Within WC, zinc-blende BP is found to have a computed direct gap Eg,dir of 3.404 eV. As measured, BP (F-43m) has a smallest direct gap of 4.25 eV (film, photo- and electroreflectance).
monoclinic Na6ZnGa2 (No. 12) was studied in RPBE, where its density of electronic states g(E) within roughly 0.2 eV on either side of the Fermi level equals 0.385 states/eV per atom.
Within hybrid DFT (HSE06), orthorhombic PbTiO2S (No. 25) (under 9 GPa) is found to have a computed direct gap Eg,dir of 0.861 eV.
orthorhombic Sn3SSe2 (No. 71) was studied in rev-vdW-DF2, where its lowest zone-centre optic mode frequency (negative when imaginary) equals -58.84 cm^-1.
monoclinic Ti4Si3Ge (No. 10) (+0.75% [100] uniaxial strain) was studied in DFT (LDA), where its density of electronic states g(E) within roughly 0.2 eV on either side of the Fermi level equals 0.544 states/eV per atom.
orthorhombic Cu2ZnSnS4 (No. 31) was studied in WC (remark: doubtful: it includes the strain energy of another functional's geometry), where its ΔEf equals -0.49 eV per atom. Experiment gives Cu2ZnSnS4 (I-4) a formation enthalpy of -468 kJ/mol (at 298 K, by reaction calorimetry from simple sulphides).
Within DFT-PBE, tetragonal RuNiAl2 (No. 123) is found to have a total density of states (TDOS) at EF of 0.343 states/eV per atom and an avg. Fermi velocity vF of 5.421 10⁵ m/s.
Within DFT (r2SCAN), tetragonal TiAu2 (No. 139) is found to have an average volume per atom of 16.9 A^3/atom. Experimentally, it has a volume of 16.74 Å³/atom (diffraction).
Within PET-MAD-S 1.6 (machine-learned potential), monoclinic Ta3Nb3AsP5 (No. 8) is found to have a lowest zone-centre optic mode frequency (negative when imaginary) of 104.7 cm^-1.
Within revPBE, a 2D slab of PtTe2 (biaxially strained in plane by +1%) is found to have an energy relative to the unstrained structure of 2.089 meV/atom and an average in-plane stress σ2D (+ tensile, − compressive) of 0.786 N/m.
Within PET-OMat-S (machine-learned potential), NbSiC2 (R3m) is found to have a B0 of 185 GPa.
Cs2Cd2Br3F3 (R-3m) was studied in DFT (LDA), where its ΔEf equals -1.96 eV per atom.